DFT results

At the MS2 level, BaIr2As2 [#139] shows an energy of formation of -0.7 eV/atom.
At the HSE12 level, Cd6S5Se [#157] shows a calculated band gap of 2.4 eV.
At the PET-MAD-S 1.6 (machine-learned potential) level, BGa4P4Sb [#160] shows an elastic constant C44 of 46.49 GPa, a Poisson's ratio (Hill average) of 0.252, a Vickers hardness (empirical estimate) of 7.084 GPa, a longitudinal speed of sound in a polycrystal of 5.633 km/s, a transverse speed of sound in a polycrystal of 3.242 km/s and an elastic Debye temperature of 395.4 K.
According to DSH, 3R-YCuO2 has a calculated band gap of 4.9 eV. Measurements on YCuO2 (phase not stated) find an optical gap of 3.5 eV.
At the DFT-LDA level, SrMg2H6 [#162] (-2.25% biaxial strain in (11-20), no Poisson relaxation) shows a calculated smallest direct gap of 2.410 eV.
According to GGA-PBEsol, ZnCd3Te4 [#160] has a mean electron mass of 0.06 m_e.
At the optB88-vdW level, Ti5Cu [#65] shows an energy of formation of 0.0 eV/atom.
According to GGA-PBEsol, hcp Cd [#194] has a volume of 21 Å³/atom. Experiment gives Cd (P63/mmc) a volume of 21.59 Å³/atom (diffraction).
According to GGA-PBEsol, Mg2Zn4Se3S2Te [#1] has a mean electron mass of 0.14 m_e.
According to SCAN, Sc2PtPd [#123] has an energy of formation of -1.3 eV/atom.
At the GGA-PBEsol level, BaWS4 [#88] shows a calculated smallest direct gap of 1.457 eV.
At the MACE-MPA-0 (machine-learned potential) level, Mn2B [I4/mcm] (-1% biaxial strain in the (100) plane) shows a volume of 9 Å³/atom. In the lab, unstrained Mn2B (I4/mcm) shows a volume of 9.29 Å³/atom (diffraction).
At the DFT-LDA level, Ti3Zn2In [#65] (remark: doubtful: it includes the strain energy of another functional's geometry) shows an energy of formation of -0.2 eV/atom.
At the PET-MAD-S 1.6 (machine-learned potential) level, K2Mg2PBi [#99] shows a bulk modulus of 26 GPa.
At the PET-OMat-S (machine-learned potential) level, SrSi2 [#164] shows an elastic Debye temperature of 387.2 K. When SrSi2 (P4332) is measured, the Debye temperature is 380 K (polycrystal, from elastic constants, quoted from Hashimoto et al.).
According to optPBE-vdW, CdAl2Te4 [P4/nbm] has an elastic constant C11 of -730.1 GPa, an elastic constant C12 of 782.8 GPa, an elastic constant C13 of 14.40 GPa, an elastic constant C33 of 70.27 GPa and an elastic constant C44 of -21.66 GPa.